Formula	Space group	experimental value	Theory	Result
La2TaNb3Ru4	C222	-	DFT (r2SCAN)	mass density 9.083 g/cc; average nearest-neighbour interatomic distance 2.740 Å; a-axis lattice constant 6.239 Å; unit cell dimension b 10.73 Å; unit-cell parameter c 6.238 Å; average of the 5 shortest interatomic distances from the Ru site 2.601 Å
triclinic MgCdZnSe2S	P1	-	DFT (r2SCAN)	mass density 4.401 g/cc; average nearest-neighbour interatomic distance 2.435 Å; a-axis lattice constant 7.119 Å; unit cell dimension b 7.124 Å; unit-cell parameter c 7.142 Å; mean Se–neighbor distance (4 nearest neighbors) 2.554 Å
orthorhombic Pb2SO	Pmc2_1	-	rVV10	mass density 7.653 g/cc; average nearest-neighbour interatomic distance 2.506 Å; a-axis lattice constant 5.475 Å; unit cell dimension b 5.928 Å; unit-cell parameter c 6.183 Å; mean O–neighbor distance (4 nearest neighbors) 2.557 Å
monoclinic AsSCl	P2_1/m	-	HSE06+D3	mass density 3.251 g/cc; average nearest-neighbour interatomic distance 2.382 Å; a-axis lattice constant 5.978 Å; unit cell dimension b 3.638 Å; unit-cell parameter c 6.690 Å; β (conventional cell) 90.06 deg
Zn6Se5O	Pm	-	DFT (r2SCAN)	mass density 5.380 g/cc; average nearest-neighbour interatomic distance 2.287 Å; a-axis lattice constant 6.709 Å; unit cell dimension b 3.895 Å; unit-cell parameter c 9.743 Å; β (conventional cell) 103.2 deg
orthorhombic Sr2GaGe	Amm2	-	DFT (r2SCAN)	mass density 4.415 g/cc; average nearest-neighbour interatomic distance 2.974 Å; a-axis lattice constant 4.290 Å; unit cell dimension b 4.716 Å; unit-cell parameter c 11.81 Å; average of the 7 shortest interatomic distances from the Sr site 3.352 Å
orthorhombic PdSn2	Pnnm	-	DFT (r2SCAN)	mass density 8.392 g/cc; average nearest-neighbour interatomic distance 2.711 Å; a-axis lattice constant 6.427 Å; unit cell dimension b 6.553 Å; unit-cell parameter c 3.231 Å; average of the 6 shortest interatomic distances from the Pd site 2.712 Å
BSi2Bi	I-42d	-	DFT (r2SCAN)	mass density 5.896 g/cc; average nearest-neighbour interatomic distance 2.215 Å; a-axis lattice constant 5.449 Å; unit-cell parameter c 10.47 Å; average of the 4 shortest interatomic distances from the Bi site 2.685 Å
Ba2LuZrO6	C2/m	-	DFT (PBEsol)	mass density 7.031 g/cc; average nearest-neighbour interatomic distance 2.217 Å; a-axis lattice constant 10.33 Å; unit cell dimension b 5.956 Å; unit-cell parameter c 6.001 Å; β (conventional cell) 125.5 deg
Ti2NbC2	C2/c	-	DFT (r2SCAN)	mass density 5.628 g/cc; average nearest-neighbour interatomic distance 2.122 Å; a-axis lattice constant 5.343 Å; unit cell dimension b 9.268 Å; unit-cell parameter c 5.355 Å; β (conventional cell) 108.9 deg
trigonal CSi11	P3m1	-	DFT (r2SCAN)	mass density 2.399 g/cc; average nearest-neighbour interatomic distance 2.238 Å; a-axis lattice constant 3.718 Å; unit-cell parameter c 18.56 Å; average of the 4 shortest interatomic distances from the C site 2.148 Å
tetragonal NbPt4	I4/m	-	DFT (r2SCAN)	mass density 18.58 g/cc; average nearest-neighbour interatomic distance 2.776 Å; a-axis lattice constant 6.304 Å; unit-cell parameter c 3.929 Å; average of the 12 shortest interatomic distances from the Nb site 2.798 Å
monoclinic FrCs2K3Br6	C2/m	-	DFT (r2SCAN)	mass density 3.529 g/cc; average nearest-neighbour interatomic distance 3.409 Å; a-axis lattice constant 8.494 Å; unit cell dimension b 14.71 Å; unit-cell parameter c 8.653 Å; β (conventional cell) 109.1 deg
rhombohedral In2Ga5P7	R3m	-	DFT (r2SCAN)	mass density 4.329 g/cc; average nearest-neighbour interatomic distance 2.390 Å; a-axis lattice constant 3.943 Å; unit-cell parameter c 67.94 Å; average of the 4 shortest interatomic distances from the P site 2.420 Å
trigonal Hg3SSe2	P3m1	-	DFT (r2SCAN)	mass density 7.691 g/cc; average nearest-neighbour interatomic distance 2.624 Å; a-axis lattice constant 4.316 Å; unit-cell parameter c 10.60 Å; average of the 4 shortest interatomic distances from the Hg site 2.646 Å
monoclinic CsRbCdZn2O4	Cm	-	hybrid DFT (HSE06)	mass density 5.668 g/cc; average nearest-neighbour interatomic distance 2.228 Å; a-axis lattice constant 14.24 Å; unit cell dimension b 3.437 Å; unit-cell parameter c 6.543 Å; β (conventional cell) 105.9 deg
Ca4PtPd	C2/m	-	DFT (PBEsol)	mass density 4.085 g/cc; average nearest-neighbour interatomic distance 2.808 Å; a-axis lattice constant 14.69 Å; unit cell dimension b 4.105 Å; unit-cell parameter c 7.068 Å; β (conventional cell) 118.2 deg
orthorhombic Pd3PtS4	Fmmm	-	DFT (r2SCAN)	mass density 7.095 g/cc; average nearest-neighbour interatomic distance 2.324 Å; a-axis lattice constant 6.990 Å; unit cell dimension b 6.992 Å; unit-cell parameter c 12.31 Å; mean Pt–neighbor distance (4 nearest neighbors) 2.320 Å
Au2CdSnS3Se	Cm	-	hybrid DFT (HSE06)	mass density 6.439 g/cc; average nearest-neighbour interatomic distance 2.401 Å; a-axis lattice constant 8.388 Å; unit cell dimension b 8.153 Å; unit-cell parameter c 7.266 Å; β (conventional cell) 123.8 deg
WZrSiGe	Pmm2	-	DFT (r2SCAN)	mass density 9.140 g/cc; average nearest-neighbour interatomic distance 2.605 Å; a-axis lattice constant 3.315 Å; unit cell dimension b 7.851 Å; unit-cell parameter c 5.246 Å; average of the 12 shortest interatomic distances from the Zr site 2.951 Å
orthorhombic Mg2Au3Zn3	Amm2	-	DFT (r2SCAN)	mass density 10.40 g/cc; average nearest-neighbour interatomic distance 2.721 Å; a-axis lattice constant 2.917 Å; unit cell dimension b 12.47 Å; unit-cell parameter c 7.335 Å; average of the 12 shortest interatomic distances from the Au site 2.842 Å
triclinic ordered NI0.75Br0.25Cl	P-1	-	r²SCAN+D3(BJ)	mass density 2.954 g/cc; average nearest-neighbour interatomic distance 2.036 Å; a-axis lattice constant 7.769 Å; unit cell dimension b 7.904 Å; unit-cell parameter c 7.915 Å; mean Br–neighbor distance (2 nearest neighbors) 2.410 Å
CdGa2O4 spinel	-	density 6.62 g/cm³ (spinel, X-ray density), a = 8.601 Å (diffraction)	DFT (r2SCAN)	mass density 6.566 g/cc; average nearest-neighbour interatomic distance 2.028 Å; a-axis lattice constant 8.614 Å; average of the 6 shortest interatomic distances from the Ga site 2.010 Å
monoclinic ordered HfTa0.5Nb0.5C2	P2/m	-	DFT (r2SCAN)	mass density 11.97 g/cc; average nearest-neighbour interatomic distance 2.259 Å; a-axis lattice constant 5.567 Å; unit cell dimension b 3.213 Å; unit-cell parameter c 5.581 Å; β (conventional cell) 109.4 deg
tetragonal In2SeI4	I4/mmm	-	DFT (r2SCAN)	mass density 4.671 g/cc; average nearest-neighbour interatomic distance 3.049 Å; a-axis lattice constant 8.077 Å; unit-cell parameter c 8.895 Å; average of the 8 shortest interatomic distances from the In site 3.620 Å
trigonal BaScZn2Ge2	P-3m1	-	DFT (r2SCAN)	mass density 5.743 g/cc; average nearest-neighbour interatomic distance 2.721 Å; a-axis lattice constant 4.303 Å; unit-cell parameter c 8.263 Å; average of the 12 shortest interatomic distances from the Sc site 2.948 Å
MoNi2Ru	P4/mmm	-	DFT (r2SCAN)	mass density 10.44 g/cc; average nearest-neighbour interatomic distance 2.574 Å; a-axis lattice constant 2.574 Å; unit-cell parameter c 7.551 Å; average of the 12 shortest interatomic distances from the Ru site 2.578 Å
LaTi2Mn3	P4/mmm	-	DFT (PBEsol)	mass density 7.061 g/cc; average nearest-neighbour interatomic distance 2.648 Å; a-axis lattice constant 3.016 Å; unit-cell parameter c 10.33 Å; average of the 14 shortest interatomic distances from the La site 3.177 Å
monoclinic MgGeO3	C2/m	MgGeO3 (ilmenite, R-3): density 4.97 g/cm³	DFT (r2SCAN)	mass density 4.442 g/cc; average nearest-neighbour interatomic distance 1.798 Å; a-axis lattice constant 12.63 Å; unit cell dimension b 3.028 Å; unit-cell parameter c 5.790 Å; β (conventional cell) 101.9 deg
orthorhombic ordered Cd0.25Hg0.25Zn0.5Se	Amm2	-	DFT (r2SCAN)	mass density 6.117 g/cc; average nearest-neighbour interatomic distance 2.516 Å; a-axis lattice constant 4.155 Å; unit cell dimension b 8.300 Å; unit-cell parameter c 11.96 Å; average of the 4 shortest interatomic distances from the Se site 2.561 Å
LiTe2S	Cm	-	DFT (r2SCAN)	mass density 4.583 g/cc; average nearest-neighbour interatomic distance 2.491 Å; a-axis lattice constant 8.412 Å; unit cell dimension b 3.776 Å; unit-cell parameter c 7.122 Å; β (conventional cell) 109.6 deg
tetragonal La2CuZnN	P4/mmm	-	DFT (r2SCAN)	mass density 6.711 g/cc; average nearest-neighbour interatomic distance 2.455 Å; a-axis lattice constant 5.219 Å; unit-cell parameter c 3.822 Å; average of the 2 shortest interatomic distances from the Cu site 1.911 Å